Compound; Space group; Case; Functional; Remark; Result; measured
CaPdAu4; Amm2; -; DFT (r2SCAN); -; "density of states within about 0.4 eV of the Fermi level 0.273 states/eV per atom; highest zone-centre vibration of the computed cell 202.2 cm⁻¹"; -
Ca2AgY; P4mm; -; DFT-PBEsol; -; "elastic constant C13 20.42 GPa; elastic constant C33 48.83 GPa; elastic constant C44 19.15 GPa; Drude plasma energy (mean over directions) 2.812 eV; Drude plasma energy (in the basal plane) 2.565 eV; Drude plasma energy (along c) 3.249 eV"; -
Ge3Si5; I-42m; -; DFT (r2SCAN); -; lowest optical phonon at the zone centre (negative if imaginary) 117.0 cm⁻¹; -
ZrAgCu4; F-43m; -; r2SCAN-L; -; density of states within about 0.2 eV of the Fermi level 0.547 states/eV per atom; -
Hg2At3Br; Cm; -; rVV10; -; energy of formation -0.41 eV per atom; -
ScZn2Si; P4/mmm; -; DFT-PBEsol; -; "lowest optical phonon at the zone centre (negative if imaginary) 125.0 cm⁻¹; resistivity from phonons at 300 K (in the basal plane) 8.239 μΩ cm; resistivity from phonons at 300 K (along c) 12.61 μΩ cm; electron-phonon coupling constant λ 0.256; electrons' mean free path at 300 K 14.78 nm"; -
Nb2TaIr; P4_2/mmc; -; DFT (r2SCAN); -; resistivity at 300 K 24.5 μΩ cm; -
wurtzite ZnO; -; +2.4% isotropic strain within the (10-10) plane; r2SCAN+D4; -; volume 12.0 Å³ per atom; unstrained ZnO (P63mc): volume = 11.80 Å³/atom (diffraction)
GeO2; I4_1/amd; -; HISS; without LO-TO splitting; top optical phonon 870 cm⁻¹; GeO2 (rutile-type, P42/mnm): highest zone-centre phonon = 873 cm⁻¹ (300 K, micro-Raman spectroscopy)
BaZrSe3; Pm-3m; -; hybrid DFT (HSE06); -; calculated smallest direct gap 1.162 eV; -
LaAgZnGa2; I-4m2; -; r2SCAN+D3(BJ)-ATM; -; density of states within about 0.2 eV of the Fermi level 0.357 states/eV per atom; -
SrGaBS4; P4/nbm; -; hybrid DFT (HSE06); -; lowest optical phonon at the zone centre (negative if imaginary) 58.62 cm⁻¹; -
Sr3CaBr8; I4/mmm; +3% strain applied along the [001] axis; DFT-PBEsol; -; "energy relative to the unstrained cell 5.137 meV/atom; uniaxial stress, positive in tension 1.707 GPa"; -
Cd4SeTe3; R-3m; -; DFT (r2SCAN); -; "density 7.057 g/cm³; mean distance to the nearest neighbour 2.975 Å; lattice constant a 4.222 Å; lattice constant c 41.69 Å; mean distance from the Cd site to its 6 nearest neighbours 2.994 Å"; -
Cd4MgSe5; I-4m2; lattice parameters set to Cd4MgS5 values; DFT (LDA); -; calculated smallest direct gap 1.009 eV; -
Bi2SbAsSe2Te4; Pm; -; DFT (LDA); -; bulk modulus 38 GPa; -